formula & space group & system & theory & result & measured \\
\hline
Si2As3PO14 & P1 & - & GLLB-SC & electron effective mass 0.56 m0 & - \\
O$_2$Ti & Fd$\bar{3}$m & - & rVV10 & atomic volume 24.9 Å³/atom & O2Ti (P42/mnm): volume = 10.40 Å³/atom (diffraction) \\
CaMg$_2$S$_5$Sn$_2$ & I4/mmm & - & SevenNet-0 (machine-learned potential) & lowest Γ-point phonon frequency excluding acoustic modes (imaginary reported as negative) 27.07 cm^-1 & - \\
CrO$_2$Pd & C2/m & biaxial ε$_∥$ = -1.5%, (001) plane & PBE & distance from palladium to the furthest atom in its first coordination sphere 2.030 Å; out-of-plane strain ε$_⊥$ for the (001) orientation 0.830 % & - \\
Ni$_7$O$_8$Zn & Amm2 & - & r²SCAN & magnetization M 0.12 μ_B/atom & - \\
YGaN2 & P3m1 & - & PET-OMAD-S (machine-learned potential) & Voigt–Reuss–Hill shear modulus 35.14 GPa; E$_{Hill}$ 96.76 GPa; elastic stiffness constant C$_{11}$ 184.7 GPa; elastic stiffness constant C$_{12}$ 100.2 GPa; elastic stiffness constant C$_{13}$ 107.0 GPa; elastic stiffness constant C$_{33}$ 178.3 GPa & - \\
C$_6$Si$_5$Sn & P3m1 & P = 6 GPa & PBE & electron effective mass 0.41 m0 & - \\
Al$_3$GaN$_4$ & P3m1 & ε_[0001] = -0.8%, uniaxial & PET-OMAD-S+D3(BJ) (machine-learned potential) & E$_{strained}$ − E$_{unstrained}$ 0.692 meV/atom; applied uniaxial stress (σ > 0 for tension) -2.580 GPa & - \\